* molybdenum monoarsenide in I4<sub>1</sub>md: PBEsol second-order elastic constant C<sub>33</sub> 260.4 GPa, second-order elastic constant C<sub>44</sub> 83.99 GPa, VRH Poisson's ratio 0.305, longitudinal acoustic velocity (polycrystalline average) 6.035 km s⁻¹, speed of sound (shear waves, polycrystal) 3.196 km s⁻¹, θ<sub>D</sub> from elastic constants 423.3 K
* Pb<sub>2</sub>H<sub>2</sub>O<sub>2</sub>ClBr in P3m1: PBEsol second-order elastic constant C<sub>33</sub> 70.31 GPa, second-order elastic constant C<sub>44</sub> 11.46 GPa, maximum zone-centre phonon frequency ω<sub>max</sub> of the modelled cell 3585 cm⁻¹, median optical transition energy 5.810 eV, VRH Poisson's ratio 0.370, longitudinal acoustic velocity (polycrystalline average) 3.083 km s⁻¹
* ordered Mo<sub>0.5</sub>W<sub>0.5</sub>N<sub>2</sub> in P-6m2, superlattice with 1/1 periodicity: PBEsol second-order elastic constant C<sub>33</sub> 1010 GPa, second-order elastic constant C<sub>44</sub> 226.7 GPa, VRH Poisson's ratio 0.240, longitudinal acoustic velocity (polycrystalline average) 8.249 km s⁻¹, speed of sound (shear waves, polycrystal) 4.823 km s⁻¹, θ<sub>D</sub> from elastic constants 754.8 K
* SrGeN in P4/nmm: PBEsol second-order elastic constant C<sub>33</sub> 246.3 GPa, second-order elastic constant C<sub>44</sub> 21.36 GPa, maximum zone-centre phonon frequency ω<sub>max</sub> of the modelled cell 717.4 cm⁻¹, VRH Poisson's ratio 0.292, longitudinal acoustic velocity (polycrystalline average) 4.721 km s⁻¹, speed of sound (shear waves, polycrystal) 2.558 km s⁻¹
* 3R-niobium disulphide in R3m: HSE06+D3(BJ) second-order elastic constant C<sub>33</sub> 74.03 GPa, second-order elastic constant C<sub>44</sub> 18.24 GPa, VRH Poisson's ratio 0.243
* NbSeS in R3m, superlattice with 1/1 periodicity: r2SCAN+D3(BJ) second-order elastic constant C<sub>33</sub> 54.55 GPa, second-order elastic constant C<sub>44</sub> 12.34 GPa, VRH Poisson's ratio 0.254
* MgP<sub>2</sub> in I4<sub>1</sub>22: r2SCAN second-order elastic constant C<sub>33</sub> 108.0 GPa, second-order elastic constant C<sub>44</sub> 33.41 GPa, VRH Poisson's ratio 0.286
* Sc3Pt2 in P-3m1: PBEsol second-order elastic constant C<sub>33</sub> 183.3 GPa, second-order elastic constant C<sub>44</sub> 55.93 GPa, VRH Poisson's ratio 0.323, longitudinal acoustic velocity (polycrystalline average) 4.551 km s⁻¹, speed of sound (shear waves, polycrystal) 2.329 km s⁻¹, θ<sub>D</sub> from elastic constants 287.0 K
* Ta<sub>2</sub>Ti<sub>2</sub>WRu<sub>3</sub> in P4/mmm, superlattice with 4/4 periodicity: PBEsol second-order elastic constant C<sub>33</sub> 399.7 GPa, second-order elastic constant C<sub>44</sub> 75.34 GPa, VRH Poisson's ratio 0.350, longitudinal acoustic velocity (polycrystalline average) 5.200 km s⁻¹, speed of sound (shear waves, polycrystal) 2.496 km s⁻¹, θ<sub>D</sub> from elastic constants 337.6 K
* hcp Au in P63/mmc: r2SCAN second-order elastic constant C<sub>33</sub> 193.0 GPa, second-order elastic constant C<sub>44</sub> 19.02 GPa, VRH Poisson's ratio 0.427, longitudinal acoustic velocity (polycrystalline average) 3.128 km s⁻¹, speed of sound (shear waves, polycrystal) 1.117 km s⁻¹, θ<sub>D</sub> from elastic constants 145.2 K; vs expt.: Au (Fm-3m): Poisson's ratio 0.42, longitudinal speed of sound 3240 m/s, or 3.24 km/s (293 K, hard drawn), transverse speed of sound 1.2 km/s (approximate), Debye temperature 155 K (single crystal, from elastic constants, from literature single-crystal elastic constants)
* NbSe<sub>2</sub>H in R3m: rVV10 second-order elastic constant C<sub>33</sub> 50.37 GPa, second-order elastic constant C<sub>44</sub> 12.27 GPa, maximum zone-centre phonon frequency ω<sub>max</sub> of the modelled cell 1167 cm⁻¹, VRH Poisson's ratio 0.257
* IrRh<sub>2</sub>Al<sub>3</sub> in P4/mmm: PBEsol second-order elastic constant C<sub>33</sub> 346.2 GPa, second-order elastic constant C<sub>44</sub> 126.7 GPa, maximum zone-centre phonon frequency ω<sub>max</sub> of the modelled cell 413.9 cm⁻¹, VRH Poisson's ratio 0.284, longitudinal acoustic velocity (polycrystalline average) 6.110 km s⁻¹, speed of sound (shear waves, polycrystal) 3.358 km s⁻¹